Simulation summary

Al4P3As (space group Amm2)
functional: PET-OMAD-S (machine-learned potential)
Voigt–Reuss–Hill shear modulus: 40.36 GPa
Young's modulus E in the Hill approximation: 103.4 GPa
Poisson's ratio (Voigt–Reuss–Hill average): 0.281
hardness (Vickers, empirical estimate): 6.094 GPa
polycrystalline longitudinal elastic wave velocity vl: 6.976 km/s
S-wave velocity of the polycrystalline material: 3.851 km/s

CoPtNi₂Si₄ (space group Pm)
functional: SevenNet-l3i5 (machine-learned potential)
Voigt–Reuss–Hill shear modulus: 50.22 GPa
Young's modulus E in the Hill approximation: 136.8 GPa
Poisson's ratio (Voigt–Reuss–Hill average): 0.362
polycrystalline longitudinal elastic wave velocity vl: 5.441 km/s
S-wave velocity of the polycrystalline material: 2.532 km/s
Debye temperature from elastic constants: 362.7 K

Zr₃Hf₃N₈ (space group Imm2)
functional: PET-MAD-S 1.6 (machine-learned potential)
Voigt–Reuss–Hill shear modulus: 102.3 GPa
Young's modulus E in the Hill approximation: 265.7 GPa

Pt₄Ni₂Ge₃ (space group Amm2)
functional: PET-OMat-S (machine-learned potential)
Voigt–Reuss–Hill shear modulus: 37.97 GPa
Young's modulus E in the Hill approximation: 106.1 GPa

Pb4SSe3 (space group Pmmm)
functional: PET-MAD-S 1.6 (machine-learned potential)
Voigt–Reuss–Hill shear modulus: 23.43 GPa
Young's modulus E in the Hill approximation: 60.69 GPa
Poisson's ratio (Voigt–Reuss–Hill average): 0.295
polycrystalline longitudinal elastic wave velocity vl: 3.196 km/s
S-wave velocity of the polycrystalline material: 1.723 km/s
Debye temperature from elastic constants: 186.7 K

cubic BP
functional: SevenNet-0 (machine-learned potential)
Voigt–Reuss–Hill shear modulus: 69.39 GPa
Young's modulus E in the Hill approximation: 185.0 GPa
single-crystal elastic constant C11: 248.4 GPa
single-crystal elastic constant C12: 153.0 GPa
single-crystal elastic constant C44: 89.22 GPa
Poisson's ratio (Voigt–Reuss–Hill average): 0.333
experimental value: shear modulus 136 GPa, Young's modulus 362 GPa (polycrystal, nanoindentation), C11 354 GPa (single crystal, picosecond interferometry at room temperature), C12 100 GPa (293 K), C44 190 GPa (single crystal, picosecond interferometry at room temperature), Poisson's ratio 0.19

CdZn₅S₃Se₃ (space group Cm)
functional: SevenNet-0 (machine-learned potential)
Voigt–Reuss–Hill shear modulus: 23.06 GPa
Young's modulus E in the Hill approximation: 61.27 GPa

CsCdCl3 (space group R3m), on the lattice of CsGeCl3
functional: PET-OMat-S (machine-learned potential)
Voigt–Reuss–Hill shear modulus: 9.07 GPa
Young's modulus E in the Hill approximation: 22.64 GPa
single-crystal elastic constant C11: 28.31 GPa
single-crystal elastic constant C12: 8.83 GPa
single-crystal elastic constant C13: 8.49 GPa
single-crystal elastic constant C33: 26.47 GPa

LaIn3 (space group Pm-3m)
functional: PET-OMat-S (machine-learned potential)
Voigt–Reuss–Hill shear modulus: 25.10 GPa
Young's modulus E in the Hill approximation: 64.06 GPa
single-crystal elastic constant C11: 79.17 GPa
single-crystal elastic constant C12: 31.98 GPa
single-crystal elastic constant C44: 26.15 GPa
Poisson's ratio (Voigt–Reuss–Hill average): 0.276

Ga4Te2SeS (space group P3m1)
functional: DFT (LDA)
Voigt–Reuss–Hill shear modulus: 16.81 GPa
Young's modulus E in the Hill approximation: 42.68 GPa
single-crystal elastic constant C11: 88.48 GPa
single-crystal elastic constant C12: 26.52 GPa
single-crystal elastic constant C13: 15.17 GPa

Al₂AsP (space group R3̄m)
functional: MACE-MPA-0 (machine-learned potential)
Voigt–Reuss–Hill shear modulus: 43.21 GPa
Young's modulus E in the Hill approximation: 112.3 GPa
single-crystal elastic constant C11: 150.0 GPa
single-crystal elastic constant C12: 64.31 GPa
single-crystal elastic constant C13: 68.01 GPa
single-crystal elastic constant C33: 140.3 GPa

Mg₂SnSiN₄ (space group Ama2)
functional: PET-OMat-S+D3(BJ) (machine-learned potential)
Voigt–Reuss–Hill shear modulus: 74.89 GPa
Young's modulus E in the Hill approximation: 191.8 GPa
frequency of the highest optical mode at Γ in the computed cell: 894.4 1/cm
energy difference ΔE with respect to the I4̄ ordered configuration: 57.28 meV/atom